First-principles data

compound & symmetry & case & experimental value & functional & remark & result \\
\hline
trigonal Ga$_{2}$ZnRh$_{3}$ & P$\bar{3}$m1, no. 164 & - & - & DFT (r2SCAN) & - & volume 13 Å³/atom \\
CdSiP2 & I-42d & - & hole mass 0.7 m_e (chalcopyrite) & a calculation of effective masses (r2SCAN on HSE06's structure, without spin-orbit coupling) & - & hole effective mass in the lightest direction 0.33 m_0; maximum eigenvalue of the hole effective-mass tensor 0.57 m_0; energy separation between the highest and second-highest valence bands at the VBM k-point 0.27 eV; minimum energy separation to the next conduction band for states near the CBM 0.66 eV; closest approach in energy of the top valence band to the next lower band around the VBM 0.20 eV; direction-averaged effective mass of electrons or holes, whichever is heavier (r2SCAN) 0.46 m_0 \\
chalcopyrite GaAgSe$_{2}$ & - & element: Ag & highest zone-centre phonon 254.8 cm⁻¹ (Raman scattering) & r2SCAN, harmonic & - & r2SCAN frequency of the lowest optical mode at Γ (negative values denote imaginary frequencies) 25 cm^-1; ω$_{max}$(Γ) (r2SCAN, no LO-TO splitting) 240 cm^-1; min. cell-doubling phonon freq. (r2SCAN, imaginary as negative) 26 cm^-1; max. imag. phonon freq. (r2SCAN, listed as negative, 0 if none) 0 cm^-1; ω$_{max}$ (r2SCAN) 263 cm^-1; ⟨ω$_{ph}$⟩ (r2SCAN) 138 cm^-1 \\
spinel Co$_{2}$MgO$_{4}$ & - & - & - & r2SCAN+U & - & magnetic moment 0.0 Bohr magnetons per atom \\
LiHgS & I4/mmm & - & - & vdW-DF-cx & - & theoretical bandgap 1.8 eV \\
tetragonal NiNb$_{4}$P & P4/mcc, no. 124 & - & - & r2SCAN+rVV10 & - & theoretical bandgap 0.0 eV \\
monoclinic Cu$_{2}$SiSe$_{3}$ & Cc, no. 9 & - & - & r2SCAN+rVV10 & - & theoretical bandgap 0.7 eV \\
rhombohedral SnAlMgLi$_{5}$ & R3m, no. 160 & - & - & DFT (r2SCAN) & - & optical transmission window width above the lowest-energy plasmon 0.00 eV; bandwidth of hyperbolic dispersion 0.00 eV; CIELAB chroma 28; CIELAB L* 63; a* (redness/greenness) 3; yellowness (b*) -27 \\
cubic RhNa$_{3}$F$_{6}$ & Fm$\bar{3}$m, no. 225 & - & - & r2SCAN+rVV10 & - & heat of formation -2.5 eV atom⁻¹ \\
hexagonal Li$_{2}$O$_{2}$ & P$\bar{6}$m2, no. 187 & - & Li2O2 (P63/mmc): formation enthalpy -634.3 kJ/mol (298.15 K) & hybrid DFT (HSE06) & - & heat of formation -1.4 eV atom⁻¹ \\
trigonal AlMg$_{2}$C & P$\bar{3}$m1, no. 164 & - & - & r2SCAN+rVV10 & - & magnetic moment 0.0 Bohr magnetons per atom \\
tetragonal LiBI$_{4}$ & I$\bar{4}$, no. 82 & - & - & hybrid DFT (HSE06) & - & theoretical min. direct gap 4.15 eV \\
rhombohedral SnCd$_{6}$Sc$_{2}$C & R$\bar{3}$m, no. 166 & wavelength: 532, thickness: 10 & - & PBEsol, from the optical spectrum & - & free-carrier plasma frequency ω$_{p}$ 4.58 eV \\
hexagonal ordered Rb$_{0.5}$K$_{0.5}$O & P$\bar{6}$2m, no. 189 & - & - & hybrid DFT (HSE06) & - & theoretical bandgap 3.8 eV \\
tetragonal Th$_{2}$AsS & P4/mmm, no. 123 & - & - & DFT (r2SCAN) & - & mass density 9.34 g cm⁻³; E$_{hull}$ (compound itself excluded from the hull) 21 meV per atom; cohesive energy (E$_{coh}$) 6.23 eV atom⁻¹; N(E$_{F}$) 0.62 per eV per atom \\
orthorhombic Li$_{4}$Si$_{2}$H & Cmmm, no. 65 & - & - & DFT (r2SCAN) & - & volume 13 Å³/atom \\
NbAs & P-6m2 & - & NbAs (I41md): volume 17.39 Å³/atom (diffraction) & DFT (r2SCAN) & - & volume 18 Å³/atom \\
rhombohedral HgCl$_{2}$ & R$\bar{3}$m, no. 166 & - & - & r2SCAN+rVV10 & - & m*$_{DOS}$,e 0.365 m_0; electron effective mass in the lightest direction 0.374 m_0; maximum directional electron effective mass 0.376 m_0; splitting between the lowest and next conduction bands at the conduction band minimum 3.80 eV; m*$_{DOS}$,h 10.86 m_0; hole effective mass in the lightest direction 1.27 m_0 \\
rock salt ZnSe & - & - & - & DFT (r2SCAN) & - & optical transmission window width above the lowest-energy plasmon 1.60 eV; bandwidth of hyperbolic dispersion 0.00 eV; CIELAB chroma 6; CIELAB L* 65; a* (redness/greenness) -3; yellowness (b*) -5 \\
rhombohedral TlSbSeS & R3m, no. 160 & - & - & DFT (PBE) & - & volume 28 Å³/atom \\
tetragonal HgKI & P4/nmm, no. 129 & - & - & r2SCAN with spin-orbit coupling & - & VBM spin splitting (r2SCAN) 0.000 meV; Rashba parameter at the VBM (r2SCAN) 0.00 eV Å; conduction-band-edge spin splitting calculated with r²SCAN 0.000 meV; CBM Rashba splitting parameter calculated with r²SCAN 0.00 eV Å; r2SCAN VBM valley splitting 0.000 meV \\
hexagonal Ga$_{2}$La & P6/mmm, no. 191 & - & - & DFT (r2SCAN) & - & phonon-limited resistivity at 300 K along the most conductive direction (r2SCAN) 44.20 micro-ohm cm; ρ$_{max}$/ρ$_{min}$ over crystal directions in r2SCAN 2.09; phonon-limited resistivity at 77 K from the Ziman formula (r2SCAN) 11.32 micro-ohm cm; phonon-limited temperature coefficient of resistivity α (r2SCAN, 300 K) 0.34 % per K; τ$_{Drude}$ (300 K, r2SCAN) 6.2 fs; plasma energy ħω_p (r2SCAN) 3.84 eV \\
KBeBO3 & P63/m & - & - & HSE06, on the structure from r2SCAN+rVV10, of the electrons alone, at long wavelengths & - & n (HSE06) 1.544; HSE06 birefringence 0.101 \\
LiBH4 & Ama2 & element: Li & - & the Bethe-Salpeter equation for an X-ray absorption spectrum (on r2SCAN's bands) & - & BSE-calculated cross-section σ at the first peak of the lithium K-edge NEXAFS spectrum 10.22 Mb \\
monoclinic RhAgRb$_{2}$I$_{6}$ & C2/m, no. 12 & NM calculation & - & r2SCAN+rVV10 & - & heat of formation -0.8 eV atom⁻¹ \\
InOCl & Pmmn & - & - & derived from a calculation of effective masses (r2SCAN on HSE06+D3's structure, without spin-orbit coupling) & - & r2SCAN-calculated average conduction-band effective mass parallel to the layers 0.32 m_0 \\
orthorhombic AuKO$_{2}$ & Pmmm, no. 47 & - & - & r2SCAN+rVV10 & without LO-TO splitting & highest optical phonon frequency at Γ 587 cm^-1 \\
tetragonal ZnNaP & P4/nmm, no. 129 & - & - & optB86b-vdW & - & volume 19 Å³/atom \\
tetragonal ZnPtC$_{4}$N$_{4}$ & P4$_{2}$/mcm, no. 132 & - & - & DFT (r2SCAN) & - & mass density 3.14 g cm⁻³; E$_{hull}$ (compound itself excluded from the hull) 225 meV per atom; cohesive energy (E$_{coh}$) 5.58 eV atom⁻¹ \\
monoclinic AgPd$_{3}$Sc & Cm, no. 8 & - & - & DFT (PBEsol) & - & heat of formation -0.5 eV atom⁻¹ \\
tetragonal PtSrH$_{3}$ & I4/mcm, no. 140 & - & - & DFT (r2SCAN) & - & heat of formation -0.6 eV atom⁻¹ \\
LaPSe2S2 & Pnnm & - & - & r2SCAN+rVV10 & - & mass density 4.14 g cm⁻³; E$_{hull}$ (compound itself excluded from the hull) 29 meV per atom; cohesive energy (E$_{coh}$) 4.41 eV atom⁻¹ \\